PBEsol predicts that tetragonal PdRhSrP2 (space group I-4m2) (remark: without LO-TO splitting) has a highest phonon wavenumber at q = 0 (without LO–TO splitting) of 333 cm^-1.

PBEsol predicts that orthorhombic Al4CrHf(001) surface (space group Pmma) (film thickness 13.1 Å) has a calculated E_g of 0.00 eV.

HISS gives the (110) surface of RbKNaSb (space group F-43m) (11.5 Å film) an E_vac − E_VBM of 2.83 eV.

HSE06 gives a film, in (001) orientation, of BiCuO3 (roughly 13 angstroms thick, using the ordered phase's crystallographic axes, outermost bismuth atoms replaced by phosphorus) an E_vac − E_VBM of 7.48 eV.

r2SCAN gives tetragonal Y3PSb2(100) surface (space group I4/mmm) (film thickness 8.4 Å) an electron work function of 3.77 eV.

r2SCAN predicts that monoclinic Ni2Pt4Fe3(100) surface (space group C2/m) (film thickness 11.8 Å) has an electron work function of 4.56 eV.

HSEsol gives monoclinic SnVWMoS8 (space group Cm) a calculated E_g of 0.00 eV.

r2SCAN+rVV10 gives tetragonal BiGaNi2Hf2(010) surface (space group I-42d) (film thickness 8.5 Å) an E_vac − E_VBM of 4.12 eV.

PBEsol predicts that cubic AlCo2Mo(110) surface (space group Fm-3m) (film thickness 8.2 Å) has an electronic DOS in a window of about ±0.2 eV centered on the Fermi energy of 0.711 states/eV per atom, a degree of spin polarisation around E_F of 28.46 % and a maximum local spin moment of 1.004 μB.

r2SCAN predicts that tetragonal Ir2CaSiGe (space group I4mm) has an electronic DOS in a window of about ±0.2 eV centered on the Fermi energy of 0.254 states/eV per atom.

HSE06 gives tetragonal Al2Cu2Pd2ZrHf (space group P-4m2) an electronic DOS in a window of about ±0.4 eV centered on the Fermi energy of 0.307 states/eV per atom.

r2SCAN predicts that orthorhombic Cu2SiSe2S (space group Cmc21) has a formation energy from the elements of -0.41 eV per atom.

PBEsol gives monoclinic Au5AgPd3Mn2 (space group Cm) an avg. distance from Au to its 12 NNs of 2.810 Å and an avg. distance from Ag to its 12 NNs of 2.820 Å.

Experiment gives SnO2 (P42/mnm) a volume of 11.92 Å³/atom (diffraction). PBEsol predicts that SnO2 (space group P63/mmc) has a cell volume per atom of 28.8 Å³/atom.

PBEsol predicts that orthorhombic Fe3Cr5(010) surface (space group Cmmm) (film thickness 7.9 Å) (remark: doubtful: the cells may be in different spin or electronic states, so their differences needn't come from the stated change) has a magnetic moment per atom of 0.77 μB per atom.

r2SCAN predicts that tetragonal CoCu2Br4(101) surface (space group I-42m) (film thickness 9.9 Å) has a surface energy per unit area of 0.13 J/m2.